Simulation summary

crystal	symmetry	system	theory	calculated energy gap [eV]	lab value
monoclinic HfO2	P21/c	+1.12% shear strain between [001] and [010]	evGW@r²SCAN	6.43	unstrained HfO2 (P21/c): band gap = 5.9 eV
AlNbO4	Cmmm, No. 65	-	GW (G₀W₀@PBEsol)	3.18	-
Sn2CGe	P63mc	-3.6% biaxial strain in the (10-10) plane	r2SCAN	0.00	-
cubic perovskite BaMoO3	Pm-3m	+3.6% biaxial strain in the (001) plane, other dimensions held	HSE06	0.00	-
CdSiF6	R-3, No. 148	(10-10) in-plane biaxial strain of -1%	r2SCAN	5.98	-
BiTeO	I4/mmm, No. 139	-	AM05	0.00	-
NbN	I4_1md, No. 109	-	TASK	0.61	NbN (phase not stated): band gap = 0 eV (a metal, no gap)
BPS4	I222, No. 23	-	MGGAC	2.81	BPS4 (alloy, Ibam): band gap = 3.3 eV (UV-vis-NIR spectroscopy)
PtTe	R3m, No. 160	-	HSEsol	0.00	PtTe (orthorhombic): band gap = 0 eV (a metal, no gap)
Mg2LaNbO6	I4/m, No. 87	-	LDA	1.30	-
Na3H2At	I4/mmm, No. 139	(001) in-plane biaxial strain of +2%	WC	3.07	-
YScIn2N4	P2/m, No. 10	(001) in-plane biaxial strain of +2.4%	WC	1.36	-